We ran DFT (PBEsol) on antifluorite Li2Se (Fm-3m) (at 2 GPa) and found that its cell length a is 5.877 Å, its ρ_calc is 3.038 g cm⁻³, its average nearest-neighbour interatomic distance is 2.545 Å, its d_min(Li–first shell) is 2.545 Å, its maximum distance from Li to its first-shell neighbors is 2.545 Å and its relative volume change is -4.956 %. In the lab, Li2Se (antifluorite, Fm-3m) at ambient pressure shows a = 6.017 Å. In the lab, Li2Se (fluorite, Fm-3m) at ambient pressure shows a density of 2.83 g/cm³ (X-ray).
We ran DFT (PBEsol) on NiAs-type PtSn (P63/mmc, No. 194) ((0001) biaxial strain, ε = -3.6%) and found that its cell length a is 3.976 Å, its c-axis length is 5.604 Å, its ρ_calc is 13.59 g cm⁻³, its average nearest-neighbour interatomic distance is 2.689 Å, its d_min(Pt–first shell) is 2.689 Å and its maximum distance from Pt to its first-shell neighbors is 2.802 Å. In the lab, unstrained PtSn (NiAs type (B8), P63/mmc) shows a = 4.111, c = 5.439 Å (X-ray diffraction). In the lab, unstrained PtSn (niggliite, nickeline group, P63/mmc) shows a density of 13.18 g/cm³.
When CrB-type nickel monoboride is calculated with DFT (PBEsol), the cell length a is 2.893 Å, the b lattice parameter is 7.304 Å, the c-axis length is 2.968 Å, the ρ_calc is 7.361 g cm⁻³, the average nearest-neighbour interatomic distance is 1.934 Å and the d_min(Ni–first shell) is 2.082 Å. In experiments on it, a = 2.925, b = 7.396, c = 2.966 Å (diffraction, on the paper's own axes) and the density is 7.13 g/cm³ (CrB type).
When YScGaN3 (P3m1, No. 156) is calculated with DFT (PBEsol), the cell length a is 3.231 Å, the c-axis length is 7.685 Å, the ρ_calc is 5.870 g cm⁻³, the average nearest-neighbour interatomic distance is 2.237 Å, the d_min(Ga–first shell) is 2.183 Å and the maximum distance from Ga to its first-shell neighbors is 2.215 Å.
We ran r2SCAN meta-GGA on Ge3Si (P3m1, No. 156) ((0001) biaxial strain, ε = -1.5%) and found that its cell length a is 3.889 Å, its c-axis length is 6.548 Å, its ρ_calc is 4.762 g cm⁻³, its average nearest-neighbour interatomic distance is 2.397 Å, its d_min(Ge–first shell) is 2.386 Å and its maximum distance from Ge to its first-shell neighbors is 2.459 Å.
We ran DFT (PBEsol) on zinc-blende boron phosphide (pressure: 8 GPa) and found that its cell length a is 4.456 Å, its ρ_calc is 3.137 g cm⁻³, its average nearest-neighbour interatomic distance is 1.929 Å, its d_min(P–first shell) is 1.929 Å, its maximum distance from P to its first-shell neighbors is 1.929 Å and its relative volume change is -4.265 %. In experiments on BP (F-43m) at ambient pressure, a = 4.538 Å. In experiments on BP (sphalerite, F-43m) at ambient pressure, the density is 2.9 g/cm³ (low-temperature form).
We ran DFT (PBEsol) on B1 lithium bromide and found that its cell length a is 5.410 Å, its ρ_calc is 3.642 g cm⁻³, its average nearest-neighbour interatomic distance is 2.705 Å and its Li–neighbour distance averaged over the 6 closest atoms is 2.705 Å. Experimentally, it has a = 5.5 Å (rock-salt, powder X-ray diffraction) and a density of 3.464 g/cm³ (NaCl structure).
We ran r2SCAN meta-GGA on wurtzite CdTe (P63mc) (at 1.5 GPa) and found that its cell length a is 4.578 Å, its c-axis length is 7.517 Å, its ρ_calc is 5.843 g cm⁻³, its average nearest-neighbour interatomic distance is 2.808 Å, its d_min(Te–first shell) is 2.808 Å and its maximum distance from Te to its first-shell neighbors is 2.811 Å. In experiments on CdTe (hexagonal, P63mc) at ambient pressure, a = 4.57, c = 7.47 Å. In experiments on CdTe (wurtzite, P63mc) at ambient pressure, the density is 5.9 g/cm³ (300 K).
We ran DFT (PBEsol) on gallium phosphide and found that its cell length a is 5.437 Å, its ρ_calc is 4.160 g cm⁻³, its average nearest-neighbour interatomic distance is 2.354 Å and its Ga–neighbour distance averaged over the 4 closest atoms is 2.354 Å. As measured, it has a = 5.45 Å (zincblende, table headed low temperature) and a density of 4.13 g/cm³ (theoretical density).
We ran DFT (PBEsol) on ZnO (F-43m) and found that its cell length a is 4.551 Å, its ρ_calc is 5.736 g cm⁻³, its average nearest-neighbour interatomic distance is 1.971 Å, its d_min(O–first shell) is 1.971 Å and its maximum distance from O to its first-shell neighbors is 1.971 Å. In the lab, it shows a = 4.463 Å (zinc blende). In the lab, ZnO (zincite, P63mc) shows a density of 5.6 g/cm³ (synthetic).
When marcasite-type iron diselenide (Pnnm, No. 58) (under uniaxial strain of +2% in the [001] direction) is calculated with DFT (PBEsol), the cell length a is 4.690 Å, the b lattice parameter is 5.685 Å, the c-axis length is 3.620 Å, the ρ_calc is 7.357 g cm⁻³, the average nearest-neighbour interatomic distance is 2.327 Å and the d_min(Se–first shell) is 2.327 Å. Measurements on FeSe2 (Pnnm) find a = 4.788, b = 5.778, c = 3.582 Å (198 K, diffraction, on the paper's own axes). Measurements on unstrained FeSe2 (ferroselite, Pnnm) find a density of 7.134 g/cm³ (298 K, X-ray cell volume).
We ran DFT (PBEsol) on beryllium telluride (F-43m, No. 216) (pressure: 2 GPa) and found that its cell length a is 5.554 Å, its ρ_calc is 5.296 g cm⁻³, its average nearest-neighbour interatomic distance is 2.405 Å, its d_min(Te–first shell) is 2.405 Å, its maximum distance from Te to its first-shell neighbors is 2.405 Å and its relative volume change is -3.065 %. In the lab, BeTe (F-43m) at ambient pressure shows a density of 5.09 g/cm³. In the lab, BeTe (zincblende (B3), F-43m) at ambient pressure shows a = 5.58 Å.